cubic zinc(II) sulfide, +4.5% shear deformation between [110] and [001] / Stillinger-Weber (force field) / strain energy E$_{s}$ 3.188 meV atom⁻¹ / τ 1.235 GPa
Re$_{9}$C$_{2}$N (P-62m, #189) / DFT (PBEsol) / longitudinal sound velocity v$_{l}$ (polycrystalline) 6.232 km/s / S-wave velocity of the polycrystalline material 3.606 km/s / θ$_{D}$ from elastic constants 518.1 K
ordered In$_{0.8}$Al$_{0.2}$Sb$_{0.6}$P$_{0.4}$ (Cm, #8) / DFT (LDA) / calculated VBM–CBM gap 0.1 eV
Ba$_{2}$SnTe$_{3}$ (C2/m, #12) / hybrid DFT (HSE06) / calculated VBM–CBM gap 1.9 eV
ordered Cu$_{2}$ZnSi$_{0.5}$Ge$_{0.5}$Se$_{2.5}$S$_{1.5}$ (P1, #1) / TM / harmonic mean of the directional hole effective masses 0.404 m₀
SnZnSe2 (Pmmn) / DFT (r2SCAN) (remark: doubtful: it includes the strain energy of another functional's geometry) / formation energy per atom -0.5 eV atom⁻¹
BiGaTeO$_{6}$ (P312, #149) / WC / calculated VBM–CBM gap 2.3 eV [experiment: band gap 3.49 eV (298 K, UV-vis diffuse reflectance)]
YSc$_{5}$N$_{4}$ (C2/m, #12) / DFT (PBEsol) / formation energy per atom -1.6 eV atom⁻¹
ScNbGe (P4/nmm, #129) / DFT (r2SCAN) / N(E) within ~0.4 eV of E$_{F}$ 0.720 states/eV per atom
MoFeCoSi (F-43m) / hybrid DFT (HSE06) / net magnetization 0.7 μB/atom
FeCo$_{2}$Sb (I4/mmm, #139) / DFT (LDA) / net magnetization 1.0 μB/atom
Hf$_{2}$ZrTi$_{3}$N$_{6}$ (C2/m, #12), uniaxially strained by +1.6% along [100], zero transverse strain / PET-MAD-S 1.6 (machine-learned potential) / lowest ω$_{opt}$(Γ) (< 0 if imaginary) 102.9 cm^-1
Mg$_{2}$CdO$_{3}$ (Pmmm, #47) / DFT (PBEsol) / formation energy per atom -2.1 eV atom⁻¹
lithium hexafluorotantalate (Fm-3m, #225), constrained to the LiVF$_{6}$ lattice / DFT (r2SCAN) / calculated minimum vertical band gap 6.985 eV
PbGe$_{3}$ (R3m, #160) / PET-MAD-S 1.6 (machine-learned potential) / bulk modulus K 51 GPa
Rb$_{2}$PoI$_{6}$ (I4/m, #87) / DFT (r2SCAN) (remark: without LO-TO splitting) / highest phonon wavenumber at q = 0 (without LO–TO splitting) 136 cm^-1
LaNi$_{2}$P$_{2}$ (I4/mmm, #139) / hybrid DFT (HSE06) / average volume per atom 15 A^3/atom [experiment: volume 15.47 Å³/atom (diffraction)]
Sr$_{3}$GeO$_{4}$ (Amm2, #38) / DFT (r2SCAN) / harmonic mean of the directional hole effective masses 0.629 m₀
KNa2Au3SbP (R3m) / DFT (LDA) / average volume per atom 23 A^3/atom
Ti$_{3}$Mg$_{2}$ (R-3m, #166) / DFT (r2SCAN) / N(E) within ~0.2 eV of E$_{F}$ 1.042 states/eV per atom / near-E$_{F}$ spin polarization -3.60 % / max. atomic spin moment m$_{s}$ 1.070 μ_B
CuPdIn (C2/m), on the lattice of PtPdIn / DFT (PBEsol) / bulk resistivity at room temperature 12 μΩ·cm
rhombohedral Sb (R-3m) / PBEsol+SOC / average volume per atom 30 A^3/atom [experiment: volume 30.20 Å³/atom (diffraction)]
MgCuAl (Imma, #74) / hybrid DFT (HSE06) / average volume per atom 16 A^3/atom
NaGaS$_{2}$ (I4/mcm, #140) / PET-OMat-S (machine-learned potential) / elastic constant C$_{44}$ 4.11 GPa / frequency of the highest optical mode at Γ in the computed cell 367.9 cm^-1 / Hill-averaged Poisson ratio 0.320